Computed values

As measured, unstrained MnFeAs (P-62m) has a volume of 13.38 Å³/atom (diffraction). MnFeAs (manganese iron arsenide) (space group P-62m) (+1% biaxial strain parallel to (0001)) was studied in PBEsol, where its volume per atom equals 12 Å³/atom. Ta2MoSi6 (space group C222) was studied in PBE, where its volume per atom equals 14 Å³/atom. Within SevenNet-l3i5 (machine-learned potential), Bi3Se4Br (space group C2/m) is found to have a volume per atom of 31 Å³/atom. In3GaP4 (indium gallium phosphide) (space group P-43m) (+1.2% biaxial strain parallel to (111)) was studied in PBE, where its volume per atom equals 25 Å³/atom. Within PET-OMat-S (machine-learned potential), TaV2NbSi4 (tantalum vanadium niobium silicide) (space group Pmmm) (pressurized to 12 GPa) is found to have a volume per atom of 14 Å³/atom. Within PBEsol, the Ru-Cu-Ga compound RuCuGa (space group I4mm) is found to have a volume per atom of 13 Å³/atom. Within PBE, TiTa (space group Cmmm) is found to have a volume per atom of 18 Å³/atom. Within PET-OMat-S+D3(BJ) (machine-learned potential), SnSSe (space group C2/m) (under uniaxial strain of -2.25% in the [010] direction) is found to have a volume per atom of 24 Å³/atom. Pb4Se3Te (space group P4mm) was studied in r²SCAN+rVV10, where its volume per atom equals 30 Å³/atom. MgCd2ZnO4 (magnesium cadmium zinc oxide) (space group Pm) (under uniaxial strain of +3% in the [001] direction) was studied in MACE-MPA-0 (machine-learned potential), where its volume per atom equals 14 Å³/atom. Within PBE, HfZrSe4 (hafnium zirconium selenide) (space group I-4m2) is found to have a volume per atom of 27 Å³/atom. CsCl-type PtAl was studied in r2SCAN, where its volume per atom equals 14 Å³/atom. Co2Sn3O8 (space group R-3m) was studied in PBE+U, where its volume per atom equals 13 Å³/atom. BaPbZr2O6 (barium lead zirconium oxide) (space group Amm2) (pressurized to 3 GPa) was studied in PET-OMAD-S (machine-learned potential), where its volume per atom equals 14 Å³/atom. Within MACE-MPA-0 (machine-learned potential), Mg3Zn5O8 (space group P3m1) (P3m1 order with 25% unlike pairs) is found to have a volume per atom of 12 Å³/atom. TiMo (space group Pm-3m) was studied in PBE, where its volume per atom equals 16 Å³/atom.